DFT results

At the HSE06 level, Al2 C2 Cr3 Hf1 [P3m1] shows a lowest optical phonon at the zone centre (negative if imaginary) of 91.74 cm⁻¹. At the CHGNet 0.3.0 (machine-learned potential) level, Cu1 In1 Te2 [I-42d] (+2% biaxial strain parallel to (001)) shows a volume of 31.2 Å³/atom. Measurements on unstrained Cu1 In1 Te2 (I-42d) find a volume of 29.33 Å³/atom (diffraction). At the EAM (force field) level, Mo3 Ta4 [C2/m] (-0.5% biaxial strain parallel to (001)) shows a volume of 16.8 Å³/atom. At the LDA level, monoclinic Ba₂BiSbO₆ shows a hole mass (harmonic mean over directions) of 0.827 m_e.